[PBEsol] orthorhombic Sn8AuPd(010) surface [C222, No. 21], 5.8 Å film (remark: doubtful): density of states within about 0.2 eV of the Fermi level = 0.206 states/eV per atom
[LDA] tetragonal AuNa2 [I4/mcm, No. 140]: density of states within about 0.2 eV of the Fermi level = 0.299 states/eV per atom
[PBEsol] tetragonal NiTiSi(001) surface [P4/nmm, No. 129], 6.2 Å film (remark: doubtful): density of states within about 0.2 eV of the Fermi level = 0.523 states/eV per atom
[LDA] trigonal Sn2CuCo [P-3m1, No. 164]: density of states within about 0.2 eV of the Fermi level = 0.661 states/eV per atom, mean Fermi velocity = 5.203 10⁵ m/s
[optB88-vdW] 3R-tantalum disulphide, two-dimensional structure, 3 layers: density of states within about 0.2 eV of the Fermi level = 0.773 states/eV per atom
[PBE] monoclinic BiAlCo2 [P21, No. 4] (remark: doubtful): density of states within about 0.2 eV of the Fermi level = 0.592 states/eV per atom
[PBEsol] orthorhombic MnCoP2(010) surface [Pmn21, No. 31], 15.3 Å film (remark: doubtful): density of states within about 0.2 eV of the Fermi level = 0.651 states/eV per atom
[PBE] tetragonal AuPt(101) surface [P4/mmm, No. 123], 6.4 Å film: density of states within about 0.2 eV of the Fermi level = 1.127 states/eV per atom
[SCAN] rock-salt scandium monophosphide: density of states within about 0.2 eV of the Fermi level = 0.102 states/eV per atom
[BLYP] orthorhombic MoWSi4(010) surface [Cmmm, No. 65], 15.6 Å film: density of states within about 0.2 eV of the Fermi level = 0.275 states/eV per atom
[r2SCAN] monoclinic WNbGe2Si2(100) surface [C2/m, No. 12], 16.3 Å film: density of states within about 0.2 eV of the Fermi level = 0.419 states/eV per atom
[r2SCAN] Hf2Al3 [Fdd2]: density of states within about 0.2 eV of the Fermi level = 0.466 states/eV per atom
[AM05] L11 CuNi(10-10) surface [R-3m, No. 166], 5.0 Å film: density of states within about 0.2 eV of the Fermi level = 1.184 states/eV per atom, spin polarisation near the Fermi level = -57.99 %, largest spin moment on one atom = 0.572 μB
[PBEsol] orthorhombic InNi2Sb(010) surface [Pmn21, No. 31], 6.1 Å film: density of states within about 0.2 eV of the Fermi level = 0.785 states/eV per atom
[PBE] tetragonal Nb2TiCN2(110) surface [I4mm, No. 107], 8.8 Å film: density of states within about 0.2 eV of the Fermi level = 0.492 states/eV per atom
[PBE] tetragonal copper monoxide(101) surface [P42/mmc, No. 131], 7.6 Å film: density of states within about 0.2 eV of the Fermi level = 0.698 states/eV per atom
[PBE+rVV10L] TiPtSi2 [Pmn21], (010) surface, 10.9 Å film: density of states within about 0.2 eV of the Fermi level = 0.548 states/eV per atom
[PBEsol] tetragonal Cu2BaAs2(100) surface [I4/mmm, No. 139], 6.3 Å film: density of states within about 0.2 eV of the Fermi level = 0.539 states/eV per atom
[r2SCAN] trigonal PtAsBr [P3m1, No. 156] (remark: doubtful): density of states within about 0.2 eV of the Fermi level = 0.072 states/eV per atom
[BLYP] monoclinic MnCrB8 [C2/m, No. 12]: density of states within about 0.2 eV of the Fermi level = 0.166 states/eV per atom
[PBE] orthorhombic NbTa2Ge6 [C222, No. 21]: density of states within about 0.2 eV of the Fermi level = 0.389 states/eV per atom
[PBE] hexagonal molybdenum mononitride(11-20) surface [P63/mmc, No. 194], 4.2 Å film: density of states within about 0.2 eV of the Fermi level = 0.457 states/eV per atom
[PBE] hcp scandium: density of states within about 0.2 eV of the Fermi level = 2.019 states/eV per atom
[PBEsol] Co [Fm-3m]: density of states within about 0.2 eV of the Fermi level = 1.182 states/eV per atom, mean Fermi velocity = 3.697 10⁵ m/s, spin polarisation near the Fermi level = -73.16 %, largest spin moment on one atom = 1.684 μB; vs experiment: Co (cubic close-packed (fcc), nanocrystalline, Fm-3m): ordered moment = 1.8 μB (film, 21.6 nm, for Co, 300 K, SQUID magnetometry)